Simulation summary

bismuth chromite (C2/c); r²SCAN; calculated band gap 1.64 eV [experiment: band gap 1.4 eV (monoclinic distorted perovskite, powder, soft X-ray emission and absorption)]
strontium dioxide (P6₃/mmc); DD-r²SCANH with spin-orbit coupling; calculated band gap 6.71 eV
Cs4Pt2O (C2/m); r²SCAN+rVV10; calculated band gap 1.19 eV
(SeCl₃)(ClO₄) (P3̄); r²SCAN+D4; calculated band gap 2.24 eV
SiHCl₃ (Pnma); HSE06; calculated band gap 7.51 eV
Ca2ThI6 (P3m1); HSE06; calculated band gap 0.79 eV
SrBe(OH)₄ (Cc); HSE06; calculated band gap 6.55 eV
TlLuF4 (Pmc21); HSE06; calculated band gap 4.56 eV
Li2Mn3O4 (P-4); HSE06; calculated band gap 2.66 eV
Cs5At4Cl (P4/m), no spin; r²SCAN+rVV10; calculated band gap 3.61 eV
MgGeP2 (Pmc21); HSE06; calculated band gap 1.13 eV [experiment: MgGeP2 (sphalerite, F-43m): band gap 2.0 eV]
Ti3Cu4 (I4/mmm); PBE; calculated band gap 0.00 eV
Sn(IO3)4 (P-1); HSE06; calculated band gap 4.21 eV [experiment: band gap 3.96 eV]
BaAu₂Se₂ (C2/m); HSE06; calculated band gap 1.42 eV
KCdP (P-6m2); HSE06; calculated band gap 0.86 eV
Gd3AlO6 (Cmc21); PBE; calculated band gap 3.25 eV
CdI2-type GeI2 (P-3m1); HSE06; calculated band gap 2.59 eV [experiment: band gap 2.59 eV (optical measurement)]
Sb₄O₄(SO₄)(OH)₂ (Pca2₁); r²SCAN+rVV10; calculated band gap 3.83 eV
CaCdBi₂ (I4/mmm); r²SCAN+rVV10; calculated band gap 0.00 eV
KHgCl₃ (P4/mmm); r²SCAN+rVV10; calculated band gap 1.70 eV
Heusler Ni2NbGa (Fm-3m); PBE; calculated band gap 0.00 eV [experiment: band gap 0 eV (Heusler, a metal, no gap)]
NbVB4 (Immm); r²SCAN; calculated band gap 0.00 eV
Ni₂FeCl₇ (P1); r²SCAN+rVV10; calculated band gap 0.42 eV
BaAl₂Se₄ (I422); HSE06; calculated band gap 4.14 eV
ullmannite-type IrSbS; G0W0 with spin-orbit coupling; calculated band gap 1.90 eV
LiFe₃O₄ (P1); r²SCAN+U; calculated band gap 0.68 eV
Cs₅AuSe₂ (Cm); HSE06; calculated band gap 2.28 eV
rubidium beryllium phosphate (Pna2₁); GW (G0W0@r²SCAN); calculated band gap 8.72 eV
La₂TaSbO₈ (P1̄); HSE06; calculated band gap 5.07 eV
Cu₃Mn₂O₅F (Cm); r²SCAN+rVV10; calculated band gap 0.00 eV
Na₃BiZnS₄ (R3m); DD-r²SCANH with spin-orbit coupling; calculated band gap 1.89 eV
La₃Cu₃As₄ (R3̄m); r²SCAN+rVV10; calculated band gap 0.00 eV